DFT results

PBEsol+D3 run on Bi2Sb4SeTe8 [Cm], sheet, 1 layer (remark: doubtful) finished: ionization potential (IP) = 5.02 eV
SOGGA run on wurtzite InP, Nb_In, on 1 of 18 sublattice sites (remark: doubtful: the moment doesn't fit the electron count, so bands are partly filled on this k-mesh) finished: calculated maximum bandgap in the neighbourhood of the Fermi energy = 0.511 eV, calculated energy of the lowest unoccupied state relative to the highest occupied state = 0.000 eV; vs lab value: InP (P63mc): band gap = 1.42 eV (nanostructure, 300 K, photoluminescence)
SevenNet-0 (machine-learned potential) run on tetragonal Sr₂Rh₃CuGa₄ [P-4m2, tetragonal], Rh_Ga× (site 3 of 3), supercell size: 30 atoms, reference: pure elements finished: E_f = 1.50 eV
rev-vdW-DF2 run on monoclinic TiSn₃S₇Se [Pm, monoclinic], ultrathin sheet, 1-layer finished: ionization potential (IP) = 6.25 eV
PBEsol run on CaY2In9 [P4/mmm], Ag substituting for In (site 1 of 4), 1 in 18 finished: density of states N(E) averaged over approximately EF ± 0.4 eV = 0.415 states/eV per atom
HSEsol run on tetragonal LaAg₃Al [I4mm, tetragonal], (100) surface plane, 6.4 Å slab (remark: doubtful: it includes the strain energy of another functional's geometry) finished: surface energy per unit area = 1.06 J/m^2
HSE06@PBE run on wurtzite AlAs [P6₃mc, hexagonal], (11-20) surface plane, 14.0 Å slab finished: calculated VBM–CBM gap = 2.12 eV; vs lab value: bulk AlAs (F-43m): band gap = 2.23 eV (4 K)
HSE06+D3(BJ) run on triclinic Bi₂Sb₄STe₈ [P1, triclinic], In_Bi (next to 2 S and 4 Te), on 1 of 4 sublattice sites (remark: doubtful: it includes the strain energy of another functional's geometry) finished: energy of substitution = -0.26 eV